Simulation summary

DFT-PBEsol run on Pd₅CoFe₂ in P4/mmm finished: maximum local spin moment = 3.189 μ_B
SevenNet-0 (machine-learned potential) run on CuAuNa₄P₂ in C2/m, ε_biax = +3% in the (100) plane finished: volume = 21.7 Å^3/atom
rev-vdW-DF2 run on CuSn3O4 in P4mm, at 6 GPa finished: mean density of states in a window of roughly ±0.2 eV centred on E_F = 0.215 states/eV per atom
PBE+D3(BJ) run on HfSSe in P3m1 finished: ΔH_f = -1.52 eV per atom
DFT-PBEsol run on 1T-PdTe₂ finished: mean density of states in a window of roughly ±0.2 eV centred on E_F = 0.488 states/eV per atom, Fermi-surface average of v_F = 6.800 10⁵ m/s
DFT-PBEsol run on Ta₂PbBa₃O₉ in P3̄m1 finished: density ρ = 7.912 g/cm^3, average nearest-neighbor distance ⟨d_NN⟩ = 2.178 Å, a-axis length = 5.913 Å
PBE+U run on CrK₂O₃ in Cmce finished: maximum local spin moment = 1.910 μ_B
DFT-PBE run on TiSi in Cmmm, ε_biax = -1.5% in the (001) plane finished: lowest optical-branch frequency at the BZ center (negative for an imaginary mode) = 135.0 cm⁻¹
DFT-PBEsol run on Ti₂PbBaO₆ in P4/mmm, at 15 GPa (remark: without LO-TO splitting) finished: top zone-centre optical mode = 773 cm⁻¹
GFN1-xTB (tight binding) run on InGa₂N₃ in R3, uniaxial strain ε = -0.8% along [0001] finished: energy relative to the unstrained structure = 0.416 meV/atom, uniaxial stress (+ tensile, − compressive) = -1.175 GPa
PET-OMat-S (machine-learned potential) run on Al3Ni2 in R-3m, -1% uniaxial strain along [0001] finished: volume = 13.6 Å^3/atom
DFT (r2SCAN) run on AgInTe₂ in P4̄2₁m, ε_biax = +3% in the (100) plane (remark: doubtful) finished: mean density of states in a window of roughly ±0.2 eV centred on E_F = 0.183 states/eV per atom
non-SCC DFTB (tight binding) run on SiO₂ in Ima2, ε_biax = +1.5% in the (001) plane finished: volume = 17.3 Å^3/atom [observed: unstrained SiO2 (P3221): volume 12.54 Å³/atom (diffraction)]
DFT (LDA) run on TaTi₂NbSi₄ in Pmmm, at 16 GPa finished: mean density of states in a window of roughly ±0.2 eV centred on E_F = 0.518 states/eV per atom
DFT-PBEsol run on NiPtIr₂Si₄ in Pm finished: mean density of states in a window of roughly ±0.2 eV centred on E_F = 0.195 states/eV per atom
DFT-PBE run on CoAg2Cu2 in R3m finished: mean density of states in a window of roughly ±0.2 eV centred on E_F = 0.578 states/eV per atom, spin polarization P close to the Fermi level = -51.12 %, maximum local spin moment = 1.679 μ_B
MACE-MPA-0 (machine-learned potential) run on Zn₃SSe₂ in I4̄m2, uniaxial strain ε = -3% along [001] finished: lowest optical-branch frequency at the BZ center (negative for an imaginary mode) = 65.45 cm⁻¹
rVV10 run on Ge₂VSbS₅ in P3m1 finished: magnetic moment = 0.22 Bohr magnetons per atom
PET-MAD-S 1.6 (machine-learned potential) run on orthorhombic Ni₂Ge, ε_biax = -1.5% in the (001) plane finished: energy relative to the unstrained structure = 3.302 meV/atom, half-trace of the in-plane stress tensor (compression negative) = -3.140 GPa
MACE-MPA-0+D3(BJ) (machine-learned potential) run on Cd₇HgS₆Te₂ in P3m1 finished: volume = 27.7 Å^3/atom
DFT (r2SCAN) run on In₆As₅Sb in Pm finished: ΔH_f = -0.35 eV per atom
DFT (r2SCAN) run on WGeO4 in P4/mmm (remark: doubtful: it includes the strain energy of another functional's geometry) finished: ΔH_f = -1.53 eV per atom
DFT (r2SCAN) run on InScO₃ in R3c, ε_biax = +1% in the (101̄0) plane finished: energy relative to the unstrained structure = 2.055 meV/atom, half-trace of the in-plane stress tensor (compression negative) = 2.679 GPa
SevenNet-0 (machine-learned potential) run on L10 TiGa in P4/mmm, +1.6% biaxial strain in the (001) plane finished: lowest optical-branch frequency at the BZ center (negative for an imaginary mode) = 159.0 cm⁻¹